MgCd3S2Se2 (space group R-3m) was studied in HSE, where its computed E$_{g}$ (direct) equals 1.193 eV.
C$_{5}$Si$_{4}$Ti (space group I$\bar{4}$, tetragonal) (+3.6% biaxial strain in (001), no Poisson relaxation) was studied in GFN1-xTB (tight binding), where its computed E$_{g}$ (direct) equals 1.137 eV.
Within DD-RSH-CAM, LaAgMo2O8 (space group I-4) (+1.5% biaxial strain in the (001) plane) is found to have a computed E$_{g}$ (direct) of 5.576 eV.
ordered AlAs$_{0.2}$Sb$_{0.8}$ (space group R3m, rhombohedral) (+0.75% shear deformation between [0001] and [11$\bar{2}$0]) was studied in HSE, where its computed E$_{g}$ (direct) equals 1.113 eV, its E(ε) − E(0) equals 0.151 meV atom⁻¹ and its τ equals 0.229 GPa.
Within GGA-PBEsol, ScAl4N5 (space group I-4m2) (-1.5% uniaxial strain along [100]) is found to have a computed E$_{g}$ (direct) of 2.488 eV. As measured, Al0.8Sc0.2N (alloy, P63mc) has a band gap of 5.0 eV (film, absorption edge from spectroscopic ellipsometry).
CaCdNaSb (space group F$\bar{4}$3m, cubic) was studied in HSEsol, where its computed E$_{g}$ (direct) equals 0.272 eV.
HfN$_{2}$Zn (space group I$\bar{4}$2d, tetragonal) ((001)-plane biaxial strain: +2.4%) was studied in GW (G0W0@HSE06), where its computed E$_{g}$ (direct) equals 4.021 eV.
InSSiTe$_{2}$ (space group C2, monoclinic) (0.5 GPa) was studied in r2SCAN+D3(BJ)-ATM, where its computed E$_{g}$ (direct) equals 1.163 eV.
Within r2SCAN+D4, ordered GaP$_{0.875}$As$_{0.125}$ (space group F$\bar{4}$3m, cubic) is found to have a computed E$_{g}$ (direct) of 1.704 eV.
Within sX-LDA, rhombohedral Bi2Se3 (space group R-3m) (+2.4% uniaxial strain along [11-20]) is found to have a computed E$_{g}$ (direct) of 0.549 eV. Experimentally, unstrained Bi2Se3 (tetradymite, R-3m) has a band gap of 0.27 eV (298 K).
Within HSE, Ba$_{4}$Hf$_{3}$O$_{10}$ (space group I4/mmm, tetragonal) (+0.75% shear deformation between [100] and [001]) is found to have a computed E$_{g}$ (direct) of 5.293 eV, an E(ε) − E(0) of 0.180 meV atom⁻¹ and a τ of 0.499 GPa.
ordered In$_{0.2}$Ga$_{0.6}$Al$_{0.2}$Sb (space group R3m, rhombohedral) ((0001)-plane biaxial strain: -2%) was studied in HSE, where its computed E$_{g}$ (direct) equals 0.565 eV.
Cs$_{2}$HfF$_{6}$ (cesium hexafluorohafnate) (space group P$\bar{3}$m1, trigonal) (using the Fr$_{2}$HfF$_{6}$ cell parameters) was studied in DD-r2SCANH, where its computed E$_{g}$ (direct) equals 12.77 eV.
Within DFT-LDA, ordered Ba$_{0.5}$Sr$_{0.5}$HfO$_{3}$ (space group R3, rhombohedral) is found to have a computed E$_{g}$ (direct) of 4.423 eV.
SiO$_{2}$ (silicon dioxide) (space group C222$_{1}$, orthorhombic) was studied in DFT-LDA, where its computed E$_{g}$ (direct) equals 5.516 eV. Experiment gives SiO2 (P42/mnm) an optical gap of 8.75 eV (single crystal, 290 K, optical absorption threshold).
Within GGA-PBEsol, SrAgSCl (space group P4/nmm) (+2.4% uniaxial strain along [001]) is found to have a computed E$_{g}$ (direct) of 1.170 eV.